DFT results

Formula	Symmetry	System	Method	Result	experimental value
C$_{30}$H$_{12}$O$_4$	P-1	at 4 GPa	r2SCAN+rVV10	volume 8.1 Å3/atom	C30H12O4 (P-1) at ambient pressure: volume 9.64 Å³/atom (100 K, diffraction)
Ag1 Ti1	R-3m	-	HSE06	D(E) averaged from about 0.4 eV below to about 0.4 eV above E$_F$ 0.989 states/eV per atom	-
Ca1 O6 P1 Pd1	P312	-3.6% biaxial strain in the (0001) plane	r²SCAN	calculated energy gap 0.00 eV	-
V2Pt2Se5Te3	P3m1	spins ferromagnetic	rev-vdW-DF2	magnetic moment 0.22 Bohr magnetons per atom	-